DFT results

Q: What does DFT-LDA give for the chalcopyrite copper indium diselenide (110) surface (6.2 Å film)?
A: The E_vac − E_CBM is 4.66 eV.
Experimentally, CuInSe2 (chalcopyrite, I-42d) has an electron affinity of 4.58 eV (300 K).

Task: estimate the PBE+D3(BJ) result for ordered MoS0.5Se1.5 in P3m1, no. 156 (under -1% of biaxial strain in the (0001) plane).
Answer: length of lattice vector a 3.213 angstrom and unit cell dimension c 12.61 angstrom

Q: What does DFT (PBEsol) give for an aluminum-on-zinc substitution in ordered Mg0.5Zn0.5O in P3m1, no. 156 (1 in 9) (remark: doubtful)?
A: The substitution energy E_sub is -2.56 eV.

Q: What does DFT (PBE) give for an isolated sheet of Mo3WP4Br4?
A: The E_f is -0.14 eV per atom.

Q: What does HSE06 hybrid DFT give for ordered PbS0.5Se0.5 in R-3m, no. 166?
A: The theoretical direct gap Eg,dir is 0.728 eV.
When PbS0.5Se0.5 (alloy, Fm-3m) is measured, the band gap is 0.33 eV (300 K).

Q: What does r2SCAN meta-GGA give for the (110) surface of rock-salt SnSe in Fm-3m (10.5 Å film)?
A: The γ_surf is 0.40 J/m2.

Q: What does DFT (PBE) give for the rock-salt calcium selenide (110) surface (6.3 Å film)?
A: The theoretical direct gap Eg,dir is 1.184 eV.
In the lab, bulk CaSe (NaCl type, Fm-3m) shows a smallest direct gap of 4.9 eV (single crystal, 2 K, direct gap at X point).

Task: estimate the PBE+D3(BJ) result for a sheet of BiSbTe3.
Answer: IP 5.07 eV

Q: What does PBEsol0 give for a neutral selenium self-interstitial in selenium in P3121, no. 152 (27-atom cell)?
A: The theoretical width of the largest electronic gap close to EF is 1.196 eV and the theoretical HOMO-LUMO energy gap ΔEHL is 1.196 eV.
As measured, undoped Se (P3121) has a band gap of 1.8 eV (0 K).

Task: estimate the vdW-DF-cx result for an isolated sheet of Ga3SeS2 in C2/m, no. 12 (1 layer).
Answer: E_vac − E_CBM 3.66 eV

Q: What does PBE+D3(BJ) give for a sheet of Sn2SSe3 in P21/m (2 layers)?
A: The theoretical direct gap Eg,dir is 0.740 eV.

Q: What does DFT (PBE) give for NaCl-type yttrium bismuthide?
A: The Poisson's ratio (Voigt–Reuss–Hill average) is 0.263, the longitudinal wave velocity of the polycrystalline aggregate is 3.496 km/s, the transverse elastic wave velocity in the polycrystal is 1.982 km/s and the Debye temperature from elastic wave velocities is 207.2 K.

Task: estimate the r2SCAN meta-GGA result for an antimony-on-tin substitution (site 3 of 4) in Pd4AuAgSn4 in Pm, no. 6 (12.5% Sb).
Answer: length of lattice vector a 5.661 angstrom, b-axis length 4.487 angstrom, unit cell dimension c 7.732 angstrom, mean dopant-site bond length (CN = 8) 2.920 angstrom and volume change per atom 0.495 %

Q: What does TPSS give for a neutral As-on-Sn antisite in CdSnAs2 in R-3m (28-atom cell, from the pure elements) (remark: doubtful: it includes the strain energy of another functional's geometry)?
A: The formation energy is 0.59 eV.

Task: estimate the DFT-LDA result for a phosphorus-on-selenium substitution (site 3 of 3) in a sheet of ordered Sb2Se1.5Te1.5 (1 in 6) (remark: doubtful).
Answer: substitution energy E_sub 1.43 eV

Task: estimate the DFT-LDA result for a (100)-cut slab of PtZnAl4 (about 9 Å thick, with Tl for the outermost Al).
Answer: work function Φ 4.31 eV

Q: What does DFT (PBE) give for L21 VCo2Si?
A: The length of lattice vector a is 5.670 angstrom, the theoretical density is 7.176 g cm⁻³, the mean nearest-neighbour (NN) spacing is 2.455 angstrom and the shortest interatomic distance is 2.455 angstrom.
In the lab, it shows a = 5.659 Å.

Task: estimate the MACE-MPA-0 (machine-learned potential) result for Co6NiRuSi16 in Fm-3m.
Answer: bulk modulus B 180 GPa

Task: estimate the DFT (PBE) result for the ordered Ga0.5Al0.5N (11-20) surface in P3m1, no. 156 (4.8 Å film).
Answer: E_vac − E_CBM 3.92 eV

Q: What does r2SCAN+D3(BJ) give for neutral antisite gallium on the tellurium sublattice in Ga4TeSe2S in P3m1, no. 156 (32-atom cell) (remark: doubtful: the moment doesn't fit the electron count, so bands are partly filled on this k-mesh)?
A: The net spin magnetic moment per cell is 0.778 Bohr magnetons and the largest single-site spin moment (m_max) is 0.048 Bohr magnetons.

Q: What does revPBE give for diamond-cubic germanium?
A: The bulk modulus B is 57 GPa.
Experimentally, Ge (Fd-3m) has a bulk modulus of 75.2 GPa (single crystal, 298 K, from single-crystal stiffnesses).

Q: What does SevenNet-l3i5 (machine-learned potential) give for the AuCuFe2Bi2 (001) surface in P-4m2, no. 115 (15.2 Å film)?
A: The γ_surf is 0.48 J/m2.

Q: What does PBE+D3(BJ) give for a sheet of SnZnTe2 in R3m (1 layer)?
A: The harmonic average of the effective mass of holes over crystal directions is 0.187 m₀.

Task: estimate the DFT (PBEsol) result for Cs3KBr2I2 in R-3m.
Answer: average volume per atom 47.6 Å³/atom